DFT results

C6H8N2O2 in P21/c (at 4 GPa) was studied in r²SCAN+D3(BJ), where its lowest optical phonon at the zone centre (negative if imaginary) equals 75.30 cm⁻¹.

tetragonal Fe2TeSe6 in P4_2/mnm was studied in rSCAN (remark: doubtful: it includes the strain energy of another functional's geometry), where its energy of formation equals 0.00 eV/atom.

Within r2SCAN, orthorhombic copper magnesium chloride (Cu2MgCl4) in Aem2 (under 1.5 GPa) (remark: doubtful: this method may have relaxed the cell to another structure than the given one) is found to have a calculated band gap of 1.76 eV.

Within HSE06, alpha-Ga2O3 in R-3c (+6.75% shear, axes [11-20] and [1-100]) is found to have an onset of strong absorption (10 per μm) of 5.624 eV, a reflectance at 589 nm of 9.771 %, a refractive index at 589 nm of 1.909, an extinction coefficient at 589 nm of 0.000, a refractive index at 193 nm of 2.170 and an extinction coefficient at 193 nm of 0.247. When Ga2O3 (R-3c) is measured, the refractive index is 2.01 (film, 269 nm, at 633 nm, spectroscopic ellipsometry).

Within HSE06, orthorhombic strontium zirconium lead oxide (Sr2ZrPbO6) in Pmma is found to have a volume of 14.2 Å³/atom.

monoclinic GeO2 in C2/m (-0.5% [001] uniaxial strain) was studied in DD-RSH-CAM+SOC, where its calculated smallest direct gap equals 9.453 eV. Experiment gives unstrained GeO2 (rutile, P42/mnm) a band gap of 4.68 eV (10 K, optical absorption).

B7N5P2 in I-4m2 was studied in r2SCAN, where its mean electron mass equals 0.89 m_e.

Within r²SCAN+D3(BJ), monoclinic C2I4O2Pt2 in C2/c (+0.8% (010) biaxial strain) (remark: doubtful) is found to have a mean electron mass of 1.93 m_e.

triclinic ordered Na2Li2Hf0.5Ti0.5O4 in P-1 was studied in PBEsol, where its calculated band gap equals 2.84 eV.

monoclinic Ba4Ru2SO7 in C2/m was studied in mBEEF (remark: doubtful: it includes the strain energy of another functional's geometry), where its energy of formation equals -2.04 eV/atom.

InAlO3 in R3c (on the lattice of BiAlO3) was studied in PBEsol, where its elastic constant C44 equals 69.67 GPa, its Poisson's ratio (Hill average) equals 0.239, its longitudinal speed of sound in a polycrystal equals 6.396 km/s, its transverse speed of sound in a polycrystal equals 3.746 km/s and its elastic Debye temperature equals 556.0 K.

monoclinic Sr2ZnGeN in P2_1/m was studied in r2SCAN, where its lowest optical phonon at the zone centre (negative if imaginary) equals 57.41 cm⁻¹.

Within PBEsol, cubic lead mercury sulfide (PbHg3S4) in P-43m is found to have a calculated band gap of 0.59 eV.

Within vdW-DF-C09, orthorhombic intermetallic Y3Ir in Cmcm (at the lattice parameters of Y3Ni) (remark: doubtful: the average over energy may be far from the value at the Fermi level itself, and can even change the other way) is found to have a density of states within about 0.2 eV of the Fermi level of 1.310 states/eV per atom.

tetragonal intermetallic Hf6Zn4InPb in I4/mmm (+2% (001) biaxial strain) was studied in HSE06 (remark: doubtful), where its energy relative to the unstrained cell equals 7.070 meV/atom.

cubic CO2 in Pa-3 was studied in rVV10, where its volume equals 13.9 Å³/atom. Measurements on it find a volume of 14.82 Å³/atom (150 K, diffraction).